DFT results

- monoclinic barium carbide (space group C2/m): r²SCAN+rVV10 volume 22.8 Å³ per atom
- BaCd4Se2S3 (space group P-4m2): r²SCAN+rVV10 volume 26.7 Å³ per atom
- tetragonal W7Nb (space group P4/mmm): r²SCAN volume 16.1 Å³ per atom
- hexagonal tungsten phosphide (space group P-6m2): r²SCAN volume 14.4 Å³ per atom [observed: WP (Pnma): volume = 14.39 Å³/atom (diffraction)]